First-principles data

formula  space group  method  average volume per atom [A^3/atom]  measured
YMn3CoB  P6/mmm  DFT (r2SCAN)  14.2  -
double perovskite BiNaCs2Br6  -  r²SCAN+rVV10  36.4  -
Ge1 Sc1 Y1  P4/nmm  DFT (PBE)  23.3  -
Cd1 F6 Pb1  R-3  DFT (r2SCAN)  15.6  -
Au2 B1 Ga1 S4  I222  DFT (r2SCAN)  20.5  -
Pt3 Ta1  P6<sub>3</sub>/mmc  DFT (PBE)  15.9  Pt3 Ta1 (Pmmn): volume 15.39 Å³/atom (diffraction)
CsCl-type ScAu  -  DFT (PBE)  19.8  volume 19.14 Å³/atom (diffraction)
orthorhombic CeTaO<sub>4</sub>  -  DFT (r2SCAN)  13.6  CeTaO4 (P21/c): volume 13.36 Å³/atom (diffraction)
As2 Ge3 Sn4 Te7  Cm  r²SCAN+rVV10  29.0  -
In2 Li1 Mn6 Sn4  Amm2  DFT (r2SCAN)  19.1  -
Co1 Cs4 O6 Si1  Amm2  r²SCAN+U  21.7  -
Cr3 F9 K2  P1  r²SCAN+U  14.3  -
Li2(OH)Cl  Cmcm  r²SCAN+rVV10  11.4  -
Fe1 Fr1 O6 Sn2  P-31m  r²SCAN+U  18.8  -
Cl25 K4 La7  Pm  DFT (r2SCAN)  27.7  -
Ac2 Pt3 Si1  R-3m  DFT (r2SCAN)  20.9  -
Mo1 N1  R3m  DFT (r2SCAN)  10.0  Mo1 N1 (P63mc): volume 10.01 Å³/atom (diffraction)
CmPdAl  P-62m  DFT (r2SCAN)  20.4  -
Ce1 Ni1 Pd8  P4/m  DFT (r2SCAN)  15.7  -
Au1 K1 O1  I4/mmm  rev-vdW-DF2  21.7  -
Li11 Pd4  P-6m2  DFT (r2SCAN)  14.4  -
Ga1 Mo1 O3  R-3  r²SCAN+U  10.8  -
AgLaOS  P4/nmm  hybrid DFT (HSE06)  18.8  volume 18.53 Å³/atom (diffraction)
Rh1 Sn4  I4/mmm  DFT (PBE)  25.2  -